DFT results

| compound | symmetry | system | lab value | method | cell volume per atom [Å³ per atom] |
|---|---|---|---|---|---|
| Cu2B2SSe3 | C2 | C2-ordered, unlike-pair fraction 42% | - | HSE | 16.2 |
| Rb2PbCd2Se4 | C2/m | - | - | LDA | 28.8 |
| RhBiSe | P213 | - | - | LDA | 20.2 |
| Ba2La2O5 | P21/c | +1.5% biaxial strain in the (001) plane | - | r²SCAN | 18.4 |
| L12 YTl3 | - | - | volume 25.63 Å³/atom (diffraction) | GGA-PBEsol | 25.5 |
| YPd2Ge2 | P4/nmm | - | - | SOGGA11 | 19.0 |
| Ta2Mo2S7Te | P3m1 | - | - | rev-vdW-DF2 | 19.6 |
| TaW6 | C2/m | - | - | GFN1-xTB (tight binding) | 16.7 |